Computed values

Mo₆Ta₅Nb in Immm by DFT (PBEsol) → volume 16 Å³ per atom
Ni₉Pt₂Co in P4/mmm by SevenNet-0 (machine-learned potential) → volume 12 Å³ per atom
Bi12HfO20 in I23, +3.6% biaxial strain in the (001) plane by PET-OMAD-S (machine-learned potential) → volume 17 Å³ per atom
C₁₈H₁₄O₂S₂ in P-1 by r²SCAN+D3(BJ) → volume 10 Å³ per atom [experimental value: volume = 10.94 Å³/atom (293 K, diffraction)]
Cd₅OTe₄ in I-4m2 by r2SCAN meta-GGA → volume 30 Å³ per atom
TaSrH₇ in P2₁/m by PET-MAD-S 1.6 (machine-learned potential) → volume 10 Å³ per atom
Ga₄SbBi₃ in P-43m by SCAN → volume 31 Å³ per atom
Cu₃PdPt in Imm2 by DFT (PBEsol) → volume 13 Å³ per atom
TiIn₂F₆ in P-3m1, +0.8% [1-100] uniaxial strain by DFT (PBEsol) → volume 16 Å³ per atom
Ag₅Y₂Si₂ in P4/mmm by vdW-DF3-opt1 → volume 19 Å³ per atom
CoIrVGe in P4mm by MACE-MPA-0 (machine-learned potential) → volume 13 Å³ per atom
LaFeIrSi2 in C2 by PET-OMat-S (machine-learned potential) → volume 17 Å³ per atom
Li2Ta2SeTe3 in P3m1 by PET-OMat-S+D3(BJ) (machine-learned potential) → volume 20 Å³ per atom
BiRuNaSbO₆ in R3, +2.4% isotropic strain within the (0001) plane by r2SCAN meta-GGA → volume 13 Å³ per atom
Sc₃Sb₂Te in P6₃/mmc by PET-MAD-S 1.6 (machine-learned potential) → volume 26 Å³ per atom
ScTe in P6₃/mmc by PET-OMAD-S (machine-learned potential) → volume 24 Å³ per atom [experimental value: volume = 24.71 Å³/atom (293 K, diffraction)]